Calculated properties

SrEu4Mg in P4/mmm, no. 123 by GGA-PBEsol → elastic constant C44 19.71 GPa, largest spin moment on one atom 7.279 μB, Poisson's ratio (Hill average) 0.219, longitudinal speed of sound in a polycrystal 2.500 km/s, transverse speed of sound in a polycrystal 1.500 km/s, elastic Debye temperature 147.5 K
TaAs in Fm-3m, no. 225 by HSE → elastic constant C44 22.40 GPa, Poisson's ratio (Hill average) 0.343
Ti4RuAl5 in P4/mmm by PET-OMat-S (machine-learned potential) → elastic constant C44 104.9 GPa, Poisson's ratio (Hill average) 0.253, longitudinal speed of sound in a polycrystal 6.816 km/s, transverse speed of sound in a polycrystal 3.919 km/s, elastic Debye temperature 515.8 K
LaAu4In2 in I4/mmm, no. 139 by PET-MAD-S 1.6 (machine-learned potential) → elastic constant C44 13.26 GPa, Poisson's ratio (Hill average) 0.393, longitudinal speed of sound in a polycrystal 3.010 km/s, transverse speed of sound in a polycrystal 1.263 km/s, elastic Debye temperature 153.8 K
kotulskite (PdTe) by MACE-MPA-0 (machine-learned potential) → elastic constant C44 14.85 GPa, Poisson's ratio (Hill average) 0.415, longitudinal speed of sound in a polycrystal 3.543 km/s, transverse speed of sound in a polycrystal 1.349 km/s, elastic Debye temperature 161.6 K; vs experiment: Debye temperature = 213 K (NiAs-type hexagonal, single crystal, calorimetric, low-temperature specific heat)
TiNb3CN3 in P3m1, no. 156 by PET-OMAD-S (machine-learned potential) → elastic constant C44 166.1 GPa, Poisson's ratio (Hill average) 0.307, longitudinal speed of sound in a polycrystal 7.703 km/s, transverse speed of sound in a polycrystal 4.068 km/s, elastic Debye temperature 618.2 K
InAl2N2As in P3m1, no. 156 by PET-OMAD-S (machine-learned potential) → elastic constant C44 44.88 GPa, Poisson's ratio (Hill average) 0.332, Vickers hardness (empirical estimate) 6.370 GPa, longitudinal speed of sound in a polycrystal 5.926 km/s, transverse speed of sound in a polycrystal 2.973 km/s, elastic Debye temperature 396.0 K
MgHfZn in P4/nmm, no. 129 by PET-OMat-S (machine-learned potential) → elastic constant C44 60.68 GPa, Poisson's ratio (Hill average) 0.263, longitudinal speed of sound in a polycrystal 3.905 km/s, transverse speed of sound in a polycrystal 2.215 km/s, elastic Debye temperature 272.8 K